Simulation summary

Q: What does MEAM (force field) give for Fe4Co3Ni (Cmmm) (+1.5% uniaxial strain along [010])?
A: The volume per atom is 12 Å³/atom.

Q: What does r2SCAN give for MoRu3 (P63/mmc, hexagonal) (remark: doubtful)?
A: The electronic density of states near the Fermi level (within about 0.2 eV) is 0.953 states/eV per atom.

Task: estimate the LAK result for Ca2TiNbO6 (P4/mmm, tetragonal).
Answer: electronic density of states near the Fermi level (within about 0.2 eV) 0.206 states/eV per atom

Q: What does r2SCAN give for ferroelectric LN (R3c, rhombohedral) (remark: doubtful: it includes the strain energy of another functional's geometry)?
A: The energy relative to the R-3c phase is -32.58 meV/atom.

Task: estimate the PBE result for β-Si3N4 (P63/m) (+1.5% shear strain between [11-20] and [1-100]).
Answer: calculated band gap 4.3 eV
Measurements on unstrained Si3N4 (amorphous) find a band gap of 5.0 eV (approximate value).

Task: estimate the r2SCAN result for NaHgBr2 (R-3m, rhombohedral) (lattice fixed to that of NaAuBr2).
Answer: electronic density of states near the Fermi level (within about 0.2 eV) 0.845 states/eV per atom and ⟨vF⟩ 2.245 10⁵ m/s

Task: estimate the PBE0@PBE result for GaAlSb2 (Cm) (+1.6% uniaxial strain along [001], other dimensions held).
Answer: calculated direct gap Eg,dir 1.537 eV

Task: estimate the r2SCAN result for rock-salt tin antimonide (Fm-3m, cubic) (ε_[001] = +1%, uniaxial).
Answer: volume per atom 29 Å³/atom
Experimentally, unstrained SnSb (Fm-3m) has a volume of 28.79 Å³/atom (diffraction).

Task: estimate the HSE06 result for orthorhombic iron(II) disulfide (under biaxial strain of +2% in the (001) plane, other dimensions fixed).
Answer: calculated direct gap Eg,dir 2.638 eV

Task: estimate the PBEsol result for an atomically thin sheet of BiSbSeTe2 (under an in-plane biaxial strain of -3%) (remark: doubtful).
Answer: E_vac − E_CBM 4.0 eV

Q: What does rigid-ion Morse (force field) give for iron(III) oxide (R-3c, rhombohedral) (biaxially strained by +0.5% in the (10-10) plane)?
A: The strain energy Es is 0.580 meV/atom and the average of the two in-plane principal stresses (tension taken as positive) is 1.928 GPa.

Task: estimate the PBEsol result for CdSc2O4 (Fd-3m, cubic).
Answer: calculated direct gap Eg,dir 2.785 eV

Task: estimate the PBEsol result for Ga2PAs (Pmn21, orthorhombic) (biaxially strained by +1% in the (001) plane).
Answer: hole conductivity effective mass (directional harmonic mean) 0.147 mₑ, strain energy Es 1.636 meV/atom and average of the two in-plane principal stresses (tension taken as positive) 1.219 GPa

Q: What does PBE give for ZrVSi2 (Pmmm, orthorhombic)?
A: The formation energy from the elements is -0.3 eV/atom.

Task: estimate the PET-OMat-S (machine-learned potential) result for Ta3VB4 (Pm).
Answer: volume per atom 11 Å³/atom

Q: What does PBE give for PtNi3GeSi3 (Pm) (+1.6% biaxial strain in the (001) plane)?
A: The volume per atom is 14 Å³/atom.

Task: estimate the LDA result for arsenic(V) oxide (Fdd2, orthorhombic) (biaxially strained by +2.4% in the (100) plane).
Answer: strain energy Es 2.922 meV/atom and average of the two in-plane principal stresses (tension taken as positive) 1.327 GPa

Q: What does r2SCAN give for ScCoH2 (Pmmm, orthorhombic) (remark: doubtful: it includes the strain energy of another functional's geometry)?
A: The formation energy from the elements is -0.2 eV/atom.

Q: What does PBEsol give for Hf2Ti2VN5 (I4/mmm, tetragonal)?
A: The lattice parameter along the a axis is 3.062 angstrom, the cell length c is 21.54 angstrom, the ρ_calc is 9.435 g/cc and the average nearest-neighbor distance ⟨dNN⟩ is 2.074 angstrom.

Task: estimate the PBE result for Ge2STe (Cm, monoclinic) (ε_[100] = +2.4%, uniaxial).
Answer: volume per atom 25 Å³/atom

Q: What does PBEsol give for HfRu2NiSi4 (Pm, monoclinic)?
A: The volume per atom is 14 Å³/atom.

Task: estimate the PBE+U result for Li2MnTiF8 (I-4, tetragonal).
Answer: volume per atom 11 Å³/atom

Q: What does r2SCAN give for Zn4ZrSb2As2 (P4/mmm, tetragonal) (under biaxial strain of +3% in the (001) plane, other dimensions fixed) (remark: doubtful)?
A: The strain energy Es is 15.95 meV/atom.

Q: What does PBE+U give for NaFeCrO4 (P4322)?
A: The volume per atom is 11 Å³/atom.

Task: estimate the MACE-MPA-0 (machine-learned potential) result for Ga2AlP3 (I-4m2, tetragonal) (biaxially strained by -1.5% in the (001) plane).
Answer: strain energy Es 3.533 meV/atom and average of the two in-plane principal stresses (tension taken as positive) -1.830 GPa

Q: What does r2SCAN give for Li2TiMoO6 (Pmm2, orthorhombic) (remark: doubtful)?
A: The electron effective mass m* is 0.74 mₑ.

Q: What does MACE-MPA-0+D3(BJ) (machine-learned potential) give for tetragonal SrTiO3 (I4/mcm) (-3% biaxial strain in the (001) plane)?
A: The strain energy Es is 21.96 meV/atom and the average of the two in-plane principal stresses (tension taken as positive) is -10.10 GPa.

Q: What does r²SCAN+rVV10 give for ReSSe (P63mc) (remark: doubtful: it relaxed to a cell whose proportions differ from the given one's by over 8%)?
A: The volume per atom is 20 Å³/atom.

Task: estimate the r²SCAN+D3(BJ) result for WMoSe4 (P-6m2, hexagonal) (biaxially strained by +2% in the (0001) plane).
Answer: calculated band gap 0.7 eV
In the lab, Mo0.5W0.5Se2 (monolayer, P63/mmc) shows an optical gap of 1.57 eV (monolayer, 300 K, photoluminescence).

Task: estimate the PET-OMat-S (machine-learned potential) result for SrCd3Se4 (Pm-3m, cubic).
Answer: polycrystalline shear modulus in the Voigt-Reuss-Hill approximation 26.77 GPa, VRH Young's modulus 68.78 GPa, elastic constant C11 101.3 GPa, elastic constant C12 29.09 GPa and elastic constant C44 21.87 GPa

Task: estimate the SevenNet-l3i5 (machine-learned potential) result for In4P2AsSb (Pmm2, orthorhombic).
Answer: θD^el 231.5 K

Q: What does PBE give for NaLiI6O16 (P-4) (+1.6% biaxial strain in the (100) plane) (remark: doubtful: the cells may differ in a second way, such as a distortion that only some of them made, so their differences needn't come from the stated change)?
A: The electron effective mass m* is 1.32 mₑ.